Simulation summary

crystal  space group  case  functional  remark  volume per atom [Å³ per atom]  expt.
Pd8Zn  I4/mmm  -  DFT (r2SCAN)  -  14.7  -
ScFeGa5  P4/mmm  -  TM  -  15.6  -
Hf3SiO8  P-43m  -  hybrid DFT (HSE06)  -  10.2  -
Hg3Zn2STe4  Cm  -  DFT (r2SCAN)  -  30.5  -
BeZn2O3  Imm2  -  DFT-PBEsol  -  9.9  -
AgCuGa4  P4/mmm  -  MACE-MPA-0 (machine-learned potential)  -  18.4  -
Sc2Zr2CoNiZn2  I4mm  at 8 GPa  DFT-PBEsol  -  15.6  -
GaAl2N3  P3m1  +2% biaxial strain in the (0001) plane  DFT (r2SCAN)  -  11.1  -
Ta8ZrNb  P-1  -  MACE-MPA-0 (machine-learned potential)  -  18.7  -
ordered Ba0.25Sr0.75HN  Imm2  -  hybrid DFT (HSE06)  -  15.9  -
Ag2CuVTe4  P-42m  -  hybrid DFT (HSE06)  -  31.5  -
ordered Ta0.5Nb0.5Pt  C2/m  -  PET-MAD-S 1.6 (machine-learned potential)  -  16.2  -
SrYZn2Si2  P-3m1  -  DFT-PBEsol  -  21.0  -
NaRhSe2  R-3m  -  hybrid DFT (HSE06)  -  20.3  -
zinc-blende ZnS  F-43m  -  PET-MAD-S 1.6 (machine-learned potential)  -  19.6  volume 19.84 Å³/atom (diffraction)
3R-MoSe2  R3m  +2.4% biaxial strain in the (0001) plane  GFN1-xTB (tight binding)  doubtful: it relaxed to a cell whose proportions differ from the given one's by over 8%  21.0  -
AlB2-type TiB2  P6/mmm  -1.5% uniaxial strain along [11-20]  MS1  -  8.5  unstrained TiB2 (P6/mmm): volume 8.59 Å³/atom (diffraction)
ordered In1.5Al0.5S3  Cm  -  HSE06+D3  -  22.8  -
A15 Nb3Sn  Pm-3n  -  PET-OMat-S (machine-learned potential)  -  18.9  volume 18.64 Å³/atom (diffraction)
Ag2GaBO4  I-4  +1.5% biaxial strain in the (001) plane  N12-SX  -  11.4  -
Au2As  Fm-3m  -  DFT (r2SCAN)  -  20.2  -
AsGa2Al2N5  R3m  -  SevenNet-l3i5 (machine-learned potential)  -  11.9  -
ordered BaZn2AlSi0.5Ge0.5  Amm2  -0.75% uniaxial strain along [001]  PET-MAD-S 1.6 (machine-learned potential)  -  21.5  -
Al4AsS3  I4/mmm  +3.6% uniaxial strain along [001]  DFT (r2SCAN)  -  17.6  -